* La6IrAu2 in P21/c: r²SCAN volume per atom 32.7 Å^3/atom
* Ca8Fe3N8 in C2/m: r²SCAN volume per atom 15.8 Å^3/atom
* PuCm2O6 in P-3m1: r²SCAN+U volume per atom 13.2 Å^3/atom
* Sr3Zn2Ga4 in P-6m2: r²SCAN volume per atom 25.7 Å^3/atom
* Au5Zn3 in Immm: r²SCAN volume per atom 16.2 Å^3/atom
* K2Pt(NO2)4Cl2 in P21/c: r²SCAN volume per atom 16.8 Å^3/atom [observed: volume 17.03 Å³/atom (diffraction)]
* NiAs-type NiBi: r²SCAN volume per atom 19.2 Å^3/atom
* CsRbPuBr6 in P-31c: r²SCAN+rVV10 volume per atom 43.1 Å^3/atom